Computed values

We ran SevenNet-0 (machine-learned potential) on CuAlOSe (R3m) (remark: doubtful: it relaxed to a cell whose proportions differ from the given one's by over 8%) and found that its ΔE$_f$ is -0.98 eV per atom.

When Sc$_2$GeSiO$_7$ (C2/m, No. 12) (C2/m-ordered, unlike-pair fraction 100%) is calculated with DFT (PBEsol) (remark: doubtful), the hole eff. mass (directional harmonic avg.) is 2.916 m₀.

When Rh (10 GPa) is calculated with DFT (PBE), the atomic volume is 13.6 A^3/atom. As measured, Rh (Fm-3m) at ambient pressure has a volume of 13.75 Å³/atom (diffraction).

We ran GFN1-xTB (tight binding) on ordered Ge$_{0.2}$Si$_{0.8}$ (C2/m, No. 12) (+3% strain applied along the [010] axis) and found that its strain energy is 6.902 meV per atom and its uniaxial tensile stress (negative in compression) is 3.226 GPa.